| crystal | space group | system | experimental value | method | result |
|---|---|---|---|---|---|
| tetragonal AgNi12Sn3 | #123 | - | - | DFT-PBEsol | density of states within about 0.4 eV of the Fermi level 1.101 states/eV per atom; spin polarisation near the Fermi level -20.20 %; shear modulus (Hill average) 77.06 GPa; Young's modulus (Hill average) 203.6 GPa; elastic constant C11 254.1 GPa; elastic constant C12 158.6 GPa |
| hexagonal BiPTi2 | #194 | neutral phosphorus antisite on the bismuth site (P_Bi), periodic cell with 32 atoms | - | r2SCAN+D3(BJ)+SOC | density of states within about 0.4 eV of the Fermi level 0.562 states/eV per atom |
| trigonal Au3Pt2Y3 | #157 | yttrium-site gadolinium (Gd_Y), 1 out of 9 | - | DFT-r2SCAN | density of states within about 0.4 eV of the Fermi level 0.532 states/eV per atom; spin polarisation near the Fermi level 2.09 %; net spin moment of the cell 7.322 μB; largest spin moment on one atom 7.083 μB |
| L12 Fe3Ge | - | - | ordered moment 2.2 μB (for Fe, magnetization and Mossbauer spectroscopy) | DFT-PBEsol | density of states within about 0.4 eV of the Fermi level 0.936 states/eV per atom; spin polarisation near the Fermi level -54.30 %; largest spin moment on one atom 2.147 μB |